[PBEsol] Sr2Ca2As2O [Cmm2], -1% biaxial strain in the (100) plane: cell volume per atom = 24 Å³/atom
[PET-OMAD-S (machine-learned potential)] HfMo3N4 [P-3m1], -4.5% biaxial strain in the (0001) plane: cell volume per atom = 10 Å³/atom
[LDA] Ti2SeS [Pmm2]: cell volume per atom = 15 Å³/atom
[SevenNet-0 (machine-learned potential)] W3Nb [P4/mmm]: cell volume per atom = 17 Å³/atom
[PET-MAD-S 1.6 (machine-learned potential)] ZrHf [P-6m2]: cell volume per atom = 23 Å³/atom
[LDA] BiVSe4 [Cmcm]: cell volume per atom = 28 Å³/atom
[GFN1-xTB (tight binding)] Ge2SiC [R3m], at 4 GPa: cell volume per atom = 16 Å³/atom
[PBE] Lu2YScO6 [R32], at 12 GPa: cell volume per atom = 13 Å³/atom
[PBEsol] AlScLa2O6 [P4/mmm]: cell volume per atom = 12 Å³/atom
[PBEsol] Sc2O3 [R3m], +1% uniaxial strain along [1-100]: cell volume per atom = 12 Å³/atom; vs experiment: unstrained Sc2O3 (Ia-3): volume = 11.96 Å³/atom (diffraction)
[PBEsol] MnP-type platinum silicide, (010) in-plane biaxial strain of -1.5%: cell volume per atom = 15 Å³/atom; vs experiment: unstrained PtSi (Pnma): volume = 14.79 Å³/atom (diffraction)
[r2SCAN] Pd2LaSb2 [P4/nmm], (100) in-plane biaxial strain of -1%: cell volume per atom = 23 Å³/atom